According to GGA-PBE, FeSi-type RuSi in P213 (-2.25% biaxial strain in the (001) plane) has a cell volume per atom of 13.1 Å^3/atom.
At the MACE-MPA-0 (machine-learned potential) level, LiPb₂ReO₆ in Fm-3m shows a longitudinal wave speed cL in a polycrystal of 3.528 km s⁻¹, a speed of sound (shear waves, polycrystal) of 1.673 km s⁻¹ and a θD from elastic constants of 239.1 K.
At the optB86b-vdW level, Ti3MoSi8 in P2/m shows a D(E) averaged from about 0.4 eV below to about 0.4 eV above EF of 0.566 states/eV per atom.
At the GGA-PBE level, Te in Pm-3m shows a bulk modulus K of 51 GPa. As measured, Te (P3121) has a bulk modulus of 23 GPa (measurement temperature between 1 and 300 K).
At the SevenNet-0+D3(BJ) (machine-learned potential) level, TiSnO₄ in Cmmm shows a min. optical phonon freq. at Γ (imag. as negative) of 56.93 cm⁻¹.
According to EAM (force field), B2 NiTi in Pm-3m has a cell volume per atom of 14.1 Å^3/atom. Experimentally, NiTi (P21/m) has a volume of 13.64 Å³/atom (diffraction).
According to GGA-PBE, PtNiGeSi in P21/m (-0.75% biaxial strain in the (100) plane) has a longest Si–neighbour distance in the first coordination sphere of 2.479 Å and a relative change in the (100) interplanar spacing of 0.847 %.
According to PBE+U, PbCr₃Sn₄O₁₂ in Im-3 has a cell volume per atom of 12.4 Å^3/atom.